{"formula": "Al₂NZr", "sg": "Cmmm", "xc": "PET-OMAD-S (machine-learned potential)", "polycrystalline shear modulus in the Voigt-Reuss-Hill approximation [GPa]": 54.87, "aggregate Young's modulus Y (VRH) [GPa]": 145.3, "polycrystalline Poisson's ratio ν (Hill average)": 0.325, "longitudinal sound speed in the polycrystalline material [km/s]": 6.644, "isotropic aggregate V_S [km/s]": 3.386, "θ_D from the mean sound velocity [K]": 470.8}
{"formula": "N₈Ti₃Y₅", "sg": "R3̄m", "case": "C2/m order with 50% unlike pairs", "xc": "SevenNet-0 (machine-learned potential)", "V/N [Å³ per atom]": 13}
{"formula": "BeMg3S2Se2", "sg": "R3m", "xc": "r2SCAN+rVV10", "computed band gap E_g [eV]": 3.1}
{"formula": "antifluorite dimagnesium germanide", "xc": "GW (G0W0@PBEsol)", "computed band gap E_g [eV]": 0.5, "experimental value": "band gap 0.54 eV (polycrystal)"}